Within LDA, InB3P4 [P-4m2, No. 115] is found to have a density of states within about 0.2 eV of the Fermi level of 0.106 states/eV per atom. Within LDA, TaHfC2 [R-3m, No. 166] is found to have a density of states within about 0.2 eV of the Fermi level of 0.272 states/eV per atom and a mean Fermi velocity of 7.522 10⁵ m/s. Sc3ZnC [Pm-3m, No. 221] was studied in LDA, where its density of states within about 0.2 eV of the Fermi level equals 1.497 states/eV per atom. NbSiAs [P4/nmm, No. 129] (at a pressure of 4 GPa) was studied in LDA, where its density of states within about 0.2 eV of the Fermi level equals 0.191 states/eV per atom. Within PBEsol, α-Ti [P63/mmc] (-2.4% biaxial strain in the (0001) plane) is found to have a density of states within about 0.2 eV of the Fermi level of 1.063 states/eV per atom, a mean Fermi velocity of 2.551 10⁵ m/s, a Drude plasma energy (mean over directions) of 3.806 eV, a Drude plasma energy (in the basal plane) of 3.651 eV, a Drude plasma energy (along c) of 4.099 eV and a resistivity times mean free path, ρλ (mean over directions) of 11.79 10⁻¹⁶ Ω m². Measurements on unstrained Ti (P63/mmc) find a plasma energy of 2.52 eV (Drude fit by eye to infrared optical constants). Within PBEsol, L12 YIn3 (at a pressure of 6 GPa) is found to have a density of states within about 0.2 eV of the Fermi level of 0.440 states/eV per atom, a Drude plasma energy (mean over directions) of 6.532 eV and a resistivity times mean free path, ρλ (mean over directions) of 10.61 10⁻¹⁶ Ω m². Within rev-vdW-DF2, CaGa2 [R-3m, No. 166] is found to have a density of states within about 0.2 eV of the Fermi level of 0.484 states/eV per atom and a mean Fermi velocity of 6.892 10⁵ m/s. VAlB [Cmcm, No. 63] was studied in PBEsol, where its density of states within about 0.2 eV of the Fermi level equals 0.620 states/eV per atom, its shear modulus (Hill average) equals 141.0 GPa, its Young's modulus (Hill average) equals 336.2 GPa, its Poisson's ratio (Hill average) equals 0.192, its longitudinal speed of sound in a polycrystal equals 9.008 km/s and its transverse speed of sound in a polycrystal equals 5.561 km/s. Within PBEsol, LaGa2 [P6/mmm, No. 191] is found to have a density of states within about 0.2 eV of the Fermi level of 0.550 states/eV per atom, a mean Fermi velocity of 4.581 10⁵ m/s, a shear modulus (Hill average) of 56.61 GPa, a Young's modulus (Hill average) of 135.3 GPa, an elastic constant C11 of 165.5 GPa and an elastic constant C12 of 41.34 GPa. fcc Au was studied in LDA, where its density of states within about 0.2 eV of the Fermi level equals 0.282 states/eV per atom and its mean Fermi velocity equals 13.42 10⁵ m/s. Within vdW-DF-cx, Cu [Fm-3m] (-1.6% biaxial strain in the (001) plane) is found to have a density of states within about 0.2 eV of the Fermi level of 0.285 states/eV per atom, a mean Fermi velocity of 11.36 10⁵ m/s, a Drude plasma energy (mean over directions) of 9.300 eV, a Drude plasma energy (in the basal plane) of 9.284 eV, a Drude plasma energy (along c) of 9.333 eV and a resistivity times mean free path, ρλ (mean over directions) of 6.494 10⁻¹⁶ Ω m². Experiment gives unstrained Cu (Fm-3m) a plasma energy of 8.8 eV (Drude fit to optical data) and a plasma energy of 9.3 eV (bulk). Within PBEsol, CoTi3 [P4/mmm] is found to have a density of states within about 0.2 eV of the Fermi level of 1.213 states/eV per atom, a mean Fermi velocity of 2.277 10⁵ m/s, a spin polarisation near the Fermi level of -4.99 %, a shear modulus (Hill average) of 56.53 GPa, a Young's modulus (Hill average) of 150.0 GPa and an elastic constant C11 of 227.2 GPa. TiMo [Pm-3m, No. 221] was studied in PBEsol, where its density of states within about 0.2 eV of the Fermi level equals 1.676 states/eV per atom, its mean Fermi velocity equals 4.298 10⁵ m/s, its Drude plasma energy (mean over directions) equals 8.641 eV and its resistivity times mean free path, ρλ (mean over directions) equals 3.654 10⁻¹⁶ Ω m². Within PBE+SOC, B1 HfC (at a pressure of 4 GPa) is found to have a density of states within about 0.2 eV of the Fermi level of 0.135 states/eV per atom. bcc Sn was studied in r2SCAN, where its density of states within about 0.2 eV of the Fermi level equals 0.554 states/eV per atom, its mean Fermi velocity equals 15.46 10⁵ m/s, its Drude plasma energy (mean over directions) equals 11.71 eV, its resistivity times mean free path, ρλ (mean over directions) equals 5.789 10⁻¹⁶ Ω m² and its energy relative to the β-tin structure equals 124.3 meV/atom. Within r2SCAN, B2 ScRu [Pm-3m] is found to have a density of states within about 0.2 eV of the Fermi level of 0.828 states/eV per atom and a mean Fermi velocity of 5.728 10⁵ m/s. Within PBEsol, fcc Pb (at a pressure of 4 GPa) is found to have a density of states within about 0.2 eV of the Fermi level of 0.466 states/eV per atom, a mean Fermi velocity of 15.04 10⁵ m/s, a shear modulus (Hill average) of 15.61 GPa, a Young's modulus (Hill average) of 43.39 GPa, an elastic constant C11 of 74.84 GPa and an elastic constant C12 of 60.91 GPa. In the lab, Pb (Fm-3m) at ambient pressure shows a shear modulus of 5.5 GPa (293 K) and a C12 of 39.2 GPa (single crystal, 293 K, ultrasonic). In the lab, Pb (fcc, Fm-3m) at ambient pressure shows a Young's modulus of 15.69 GPa and a C11 of 48 GPa (single crystal). fcc Ir [Fm-3m] (+6.75% shear strain between [001] and [110]) was studied in PBE, where its density of states within about 0.2 eV of the Fermi level equals 0.992 states/eV per atom, its mean Fermi velocity equals 7.312 10⁵ m/s, its Drude plasma energy (mean over directions) equals 10.38 eV, its resistivity times mean free path, ρλ (mean over directions) equals 3.723 10⁻¹⁶ Ω m², its energy relative to the unstrained cell equals 54.04 meV/atom and its shear stress equals 17.48 GPa. Experiment gives Ir (Fm-3m) a product of resistivity and mean free path of 3.8 10⁻¹⁶ Ω m² (film, 295 K, by Fuchs' model, Fuchs-Sondheimer fit of resistivity against thickness). Within r2SCAN, rocksalt ZrC [Fm-3m, No. 225] (+3% [110] uniaxial strain) is found to have a density of states within about 0.2 eV of the Fermi level of 0.134 states/eV per atom, a Drude plasma energy (mean over directions) of 3.300 eV, a resistivity times mean free path, ρλ (mean over directions) of 30.44 10⁻¹⁶ Ω m², an energy relative to the unstrained cell of 14.24 meV/atom and a uniaxial stress, positive in tension of 11.53 GPa. Within PBEsol, B2 HfRu [Pm-3m, No. 221] is found to have a density of states within about 0.2 eV of the Fermi level of 0.229 states/eV per atom, a mean Fermi velocity of 7.250 10⁵ m/s, a shear modulus (Hill average) of 104.6 GPa, a Young's modulus (Hill average) of 269.9 GPa, an elastic constant C11 of 399.7 GPa and an elastic constant C12 of 120.6 GPa. ScCu2In [Fm-3m] (on the lattice of TiCu2In) was studied in LDA, where its density of states within about 0.2 eV of the Fermi level equals 0.332 states/eV per atom, its mean Fermi velocity equals 6.070 10⁵ m/s, its shear modulus (Hill average) equals 69.34 GPa, its Young's modulus (Hill average) equals 182.9 GPa, its elastic constant C11 equals 216.2 GPa and its elastic constant C12 equals 144.7 GPa. Within PBEsol, LiAu3 [Pm-3m, No. 221] is found to have a density of states within about 0.2 eV of the Fermi level of 0.310 states/eV per atom, a mean Fermi velocity of 7.356 10⁵ m/s, a shear modulus (Hill average) of 36.02 GPa, a Young's modulus (Hill average) of 98.96 GPa, an elastic constant C11 of 162.2 GPa and an elastic constant C12 of 114.9 GPa. Within r2SCAN, TiTaW2 [P4mm] is found to have a density of states within about 0.2 eV of the Fermi level of 1.106 states/eV per atom, a mean Fermi velocity of 4.267 10⁵ m/s, a shear modulus (Hill average) of 69.17 GPa, a Young's modulus (Hill average) of 187.2 GPa, an elastic constant C11 of 333.5 GPa and an elastic constant C12 of 172.4 GPa. B3AlP4 [P3m1, No. 156] was studied in rSCAN, where its density of states within about 0.2 eV of the Fermi level equals 0.091 states/eV per atom. Within PBE, CoPtNiAl3 [P4mm] (on the lattice of IrPtNiAl3) is found to have a density of states within about 0.2 eV of the Fermi level of 0.494 states/eV per atom, a spin polarisation near the Fermi level of 10.22 % and a largest spin moment on one atom of 0.406 μB. PdAuSn [I4/mmm, No. 139] (fixed CuAuSn cell) was studied in PBEsol, where its density of states within about 0.2 eV of the Fermi level equals 0.437 states/eV per atom. fluorite-type PtSn2 [Fm-3m, No. 225] (-3% [111] uniaxial strain) was studied in PBEsol, where its density of states within about 0.2 eV of the Fermi level equals 0.358 states/eV per atom, its mean Fermi velocity equals 8.414 10⁵ m/s, its Drude plasma energy (mean over directions) equals 5.896 eV, its Drude plasma energy (in the basal plane) equals 5.971 eV, its Drude plasma energy (along c) equals 5.744 eV and its resistivity times mean free path, ρλ (mean over directions) equals 13.62 10⁻¹⁶ Ω m². Nb2AlC MAX phase (+3.6% [0001] uniaxial strain) was studied in PBEsol, where its density of states within about 0.2 eV of the Fermi level equals 0.398 states/eV per atom, its energy relative to the unstrained cell equals 13.30 meV/atom and its uniaxial stress, positive in tension equals 8.466 GPa. ScAuGe [P6_3mc, No. 186] ((0001) biaxial strain, ε = +1%) was studied in LDA (remark: doubtful), where its density of states within about 0.2 eV of the Fermi level equals 0.191 states/eV per atom. RhPtCu2 [P4/mmm, No. 123] was studied in PBE, where its density of states within about 0.2 eV of the Fermi level equals 1.255 states/eV per atom, its mean Fermi velocity equals 2.681 10⁵ m/s, its spin polarisation near the Fermi level equals -34.36 % and its largest spin moment on one atom equals 0.696 μB. Within revPBE, Nb2SiAs [P63/mmc] is found to have a density of states within about 0.2 eV of the Fermi level of 0.406 states/eV per atom. Within r2SCAN, γ-TiAl [P4/mmm] (at 8 GPa) is found to have a density of states within about 0.2 eV of the Fermi level of 0.769 states/eV per atom, a mean Fermi velocity of 4.199 10⁵ m/s, a Drude plasma energy (mean over directions) of 5.192 eV, a Drude plasma energy (in the basal plane) of 5.373 eV, a Drude plasma energy (along c) of 4.810 eV and a resistivity times mean free path, ρλ (mean over directions) of 8.714 10⁻¹⁶ Ω m².